DFT results

chalcopyrite AgAlSe2 (#122), at 1 gigapascals by HLE16 → calculated energy band gap 2.55 eV [measured: AgAlSe2 (I-42d) at ambient pressure: band gap = 2.7 eV (powder, diffuse reflectance)]
La2Au4ZnGaIn2 (C222) by DFT (r2SCAN) → bulk modulus B0 91 GPa
TiMo2AlN4 (#156) by hybrid DFT (HSE06) → N(E) within ~0.2 eV of EF 0.319 states/eV per atom
Mg2CuGaSe4 (#121) by rSCAN (remark: doubtful: it includes the strain energy of another functional's geometry) → formation energy from the elements -1.00 eV per atom
BaPdAgSnGe (Imm2) by hybrid DFT (HSE06) → formation energy from the elements -0.54 eV per atom
MgAu2Sn (Pm) by optB86b-vdW → N(E) within ~0.2 eV of EF 0.336 states/eV per atom, average Fermi velocity 8.569 10⁵ m/s
ordered PbHgSe0.5Te1.5 (#166) by MACE-MPA-0 (machine-learned potential) → V/N 30.9 Å³ per atom
MgCdZnSe3 (#1) by DFT (r2SCAN) → electron band mass 0.15 mₑ
Ga4As2BiP (I-4), +1.6% biaxial strain in the (110) plane, other dimensions held by DFT (r2SCAN) → E_strain 6.032 meV/atom, average of the two in-plane principal stresses (tension taken as positive) 2.417 GPa
TiRhAs (#216), +2% [111] uniaxial strain by SCAN+rVV10 → calculated energy band gap 1.05 eV
FeCo5Te6 (R-3) by PET-OMat-S (machine-learned potential) → V/N 17.4 Å³ per atom
ZnGa2SiP4 (I-42m) by rev-vdW-DF2 → formation energy from the elements -0.36 eV per atom
AuCu3Zn4 (#123) by r²SCAN+SOC → V/N 13.3 Å³ per atom
BeZnSi2Sb3P (#1) by DFT-PBEsol → bulk modulus B0 66 GPa
chalcopyrite CuGaSe2, +1.6% [100] uniaxial strain by CHGNet 0.3.0+D3(BJ) (machine-learned potential) (remark: without LO-TO splitting) → top zone-centre optical mode 212 1/cm [measured: unstrained CuGaSe2 (chalcopyrite, I-42d): highest zone-centre phonon = 273 cm⁻¹ (single crystal, E mode, Raman)]
LaIrGa3 (#107), fixed LaNiGa3 cell by hybrid DFT (HSE06) → softest optical mode frequency at q = 0 (negative if unstable) 68.07 1/cm
CrB-type NbB, +4.5% (010) biaxial strain by hybrid DFT (HSE06) (remark: without LO-TO splitting) → top zone-centre optical mode 538 1/cm
ordered CaSe0.5Te0.5 (#160) by PET-OMAD-S (machine-learned potential) → V/N 28.4 Å³ per atom
Cu3Au-type NbIr3, +1% [111] uniaxial strain by DFT-PBEsol → N(E) within ~0.2 eV of EF 0.398 states/eV per atom, average Fermi velocity 6.062 10⁵ m/s, E_strain 2.878 meV/atom, longitudinal stress in uniaxial tension (+) or compression (−) 6.259 GPa
KTaO3 (#221), under uniaxial strain of +2% in the [111] direction, other dimensions fixed by hybrid DFT (HSE06) → calculated energy band gap 3.42 eV [measured: unstrained KTaO3 (Pm-3m): band gap = 3.4 eV]
Al4N3P (I-42m) by HSE12 → calculated energy band gap 2.21 eV
V3PdCu (#107) by MS-B86bl → N(E) within ~0.2 eV of EF 0.842 states/eV per atom
SrCdH2O2F2 (Pm), on the lattice of CaCdH2O2F2 by LC-ωPBE → calculated smallest valence-to-conduction band gap at the same k-point 10.82 eV
KSbS2 (P-3m1) by HISS → calculated smallest valence-to-conduction band gap at the same k-point 2.162 eV, hole eff. mass (directional harmonic avg.) 0.876 mₑ, Hill-averaged shear modulus GH 25.04 GPa, Hill-averaged Young's modulus 63.34 GPa, elastic constant C11 85.08 GPa, elastic constant C12 30.73 GPa [measured: KSbS2 (C2/c): band gap = 1.67 eV (polycrystal, 300 K, database entry flagged as not calculated)]
MgSiO3 ilmenite, +3% [0001] uniaxial strain by hybrid DFT (HSE06) → calculated smallest valence-to-conduction band gap at the same k-point 7.963 eV [measured: unstrained MgSiO3 (enstatite, Pbca): band gap = 8.8 eV (300 K, normal-incidence specular reflectance)]
ordered In0.75Al0.25P0.25As0.75 (#25) by hybrid DFT (HSE06) → softest optical mode frequency at q = 0 (negative if unstable) 51.45 1/cm
ordered Sc2Hf0.5Ti0.5Ir3 (#12), +0.5% (100) biaxial strain by PET-OMat-S (machine-learned potential) → softest optical mode frequency at q = 0 (negative if unstable) 63.05 1/cm
ordered GdCuGe0.5Sn0.5 (#187) by DFT-PBEsol → N(E) within ~0.2 eV of EF 0.309 states/eV per atom, spin polarization P close to the Fermi level 32.95 %, Hill-averaged shear modulus GH 51.33 GPa, Hill-averaged Young's modulus 128.1 GPa, elastic constant C11 183.9 GPa, elastic constant C12 66.80 GPa
In2Ga4AsP3Sb2 (#5) by r²SCAN+D4 → V/N 24.8 Å³ per atom
InGaNSb (#160) by PET-MAD-S 1.6 (machine-learned potential) (remark: doubtful: it relaxed to a cell whose proportions differ from the given one's by over 8%) → V/N 21.2 Å³ per atom
TiNbVW (#216), at 4.5 gigapascals by hybrid DFT (HSE06) → calculated energy band gap 0.00 eV
ordered Al0.75Ga0.25As0.25Sb0.75 (#25) by optB88-vdW → formation energy from the elements -0.26 eV per atom